## NaBaCeBiO<sub>6</sub> (F-43m, no. 216)
r2SCAN results
net magnetic moment μ: 0.00 μB/atom

## Na3LiRu2O6 (C2/m)
r²SCAN+rVV10 results
formation energy per atom: -1.62 eV atom⁻¹

## Rb2TiSiO5 (C2/m)
r2SCAN results
atomic volume: 19.5 A^3/atom

## AlRuO<sub>4</sub> (I4<sub>1</sub>md, no. 109)
r2SCAN results
net magnetic moment μ: 0.00 μB/atom

## Na3Tl3Pb2F10 (C2/m)
r2SCAN results
formation energy per atom: -2.42 eV atom⁻¹

## YCoB<sub>2</sub> (Pnma, no. 62), no spin
r2SCAN results
formation energy per atom: -0.49 eV atom⁻¹

## Ti<sub>8</sub>CoNi<sub>9</sub>Sn<sub>8</sub> (P-42m, no. 111)
r2SCAN results
atomic volume: 16.2 A^3/atom

## BOCl (Pca2<sub>1</sub>, no. 29), no spin
r²SCAN+rVV10 results
bulk modulus K: 60 GPa

## K2RuSbO6 (R-3, #148)
HSE06 results
theoretical direct band gap: 2.18 eV
theoretical density: 4.40 g/cm³

## Sr<sub>3</sub>Pd<sub>5</sub>Zn<sub>4</sub> (C2/m, no. 12)
r2SCAN results
atomic volume: 19.2 A^3/atom

## Sr2Hf2Ta2O11 (P-1)
HSE06 results
formation energy per atom: -3.30 eV atom⁻¹

## WCo<sub>2</sub>Pd<sub>2</sub> (C2/m, no. 12)
r2SCAN results
net magnetic moment μ: 0.00 μB/atom

## LuHBr<sub>2</sub> (R3m, no. 160)
r²SCAN+rVV10 results
net magnetic moment μ: 0.00 μB/atom

## Sc2Ir4PtAlB2 (P4/mbm)
r2SCAN results
theoretical density: 13.62 g/cm³
atomization energy per atom: 6.78 eV atom⁻¹
density of states at the Fermi level: 0.197 per eV per atom

## RbSrCaCl5 (P21/c)
r²SCAN+rVV10 results
atomic volume: 26.5 A^3/atom

## Rb2PtTe (Cmcm)
HSE06 results
theoretical electronic band gap: 2.11 eV

## GdAu<sub>2</sub>Sn (Fm-3m, no. 225)
r2SCAN results
formation energy per atom: -0.68 eV atom⁻¹

## KMn<sub>2</sub>O<sub>4</sub> (P2<sub>1</sub>/m, no. 11)
r²SCAN+U results
theoretical density: 3.73 g/cm³
decomposition energy ΔE<sub>d</sub> (compound minus competing phases): -50 meV/atom

## CeTlPb (P6<sub>3</sub>/mmc, no. 194)
PBE results
atomic volume: 30.2 A^3/atom

## KMgP (P4/nmm, no. 129)
r2SCAN results
atomic volume: 24.9 A^3/atom

## CdMnO<sub>2</sub> (I-42d, no. 122)
r²SCAN+U results
theoretical density: 5.62 g/cm³
decomposition energy ΔE<sub>d</sub> (compound minus competing phases): 57 meV/atom

## Tl2GeS3 (P-1)
r2SCAN results
atomic volume: 27.9 A^3/atom

## tetragonal spinel MnV<sub>2</sub>O<sub>4</sub> (I4<sub>1</sub>/a, no. 88), double counting: following, kelvin: 1200
PBEsol+DMFT at 1200 K, paramagnetic results
gap in the paramagnetic DMFT spectral function: 0.5 eV
maximum persistent local magnetic moment along one axis in the paramagnetic state (DMFT): 4.8 μB
largest DMFT instantaneous local moment m<sub>inst</sub> along the spin quantisation axis: 4.84 μB

## BaSnS3 (Imma)
r2SCAN results
theoretical electronic band gap: 0.14 eV

## CaSeO3 (P213)
PBE results
theoretical direct band gap: 4.52 eV

## K<sub>2</sub>Ta<sub>3</sub>I<sub>9</sub> (C2/m, no. 12)
HSE06 results
theoretical direct band gap: 1.67 eV

## CdI2-type GeI<sub>2</sub>
HSE06 results
theoretical direct band gap: 2.78 eV
measured: band gap = 2.59 eV (optical measurement)

## L10 MnRh (P4/mmm)
PBE results
theoretical electronic band gap: 0.00 eV

## vacancy-ordered double perovskite rubidium hexachloroplatinate(IV) (Fm-3m, #225)
HSEsol results
net magnetic moment μ: 0.00 μB/atom

## TmNi4Be4 (I4/mmm, #139)
PBE results
bulk modulus K: 137 GPa

## NaTiVO<sub>4</sub> (P2<sub>1</sub>, no. 4), element: Na
r²SCAN+U results
average voltage for full Na extraction: 2.78 V

## Sc<sub>3</sub>Mn<sub>3</sub>SiP<sub>2</sub> (P-62m, no. 189)
r2SCAN results
atomic volume: 15.4 A^3/atom